Crystal & Symmetry & Case & lab value & Method & Remark & Result \\
\hline
Cd2MnS3 & P63mc & +3% biaxial strain in the (11-20) plane, other dimensions held & - & DFT-HSE06 & not the ground state & net spin moment 0.83 Bohr magnetons per atom \\
V2Cu3Zn & P4/mmm & - & - & DFT-r2SCAN & - & phonon contribution to the basal-plane electrical resistivity at room temperature 16.71 uOhm cm; ρph(300 K) along c 38.70 uOhm cm; electron-phonon coupling constant λ 0.583; mean free path of electrons at room temperature 4.375 nm \\
AgInGeTe2S2 & C2, #5 & - & - & DFT-PBEsol & - & formation enthalpy -0.25 eV per atom \\
Nb5Ni & Cmmm, #65 & 5 GPa & - & PET-MAD-S 1.6 (machine-learned potential) & - & lowest ω_opt(Γ) (< 0 if imaginary) 111.4 cm-1 \\
In2Ga6Se7S & P3m1, #156 & - & - & rVV10 & doubtful: the gap is so narrow that the bands may be inverted & me* 0.06 m₀ \\
zinc-blende CdSe & - & -1.5% [110] uniaxial strain & unstrained CdSe (P63mc): volume 28.05 Å³/atom (diffraction) & DFT-PBEsol & - & average volume per atom 28.0 Å3/atom \\
CoIn & Pm-3m, #221 & - & - & MACE-MPA-0 (machine-learned potential) & - & average volume per atom 15.3 Å3/atom \\
Mg4STe3 & Amm2, #38 & - & - & TM & - & average volume per atom 30.1 Å3/atom \\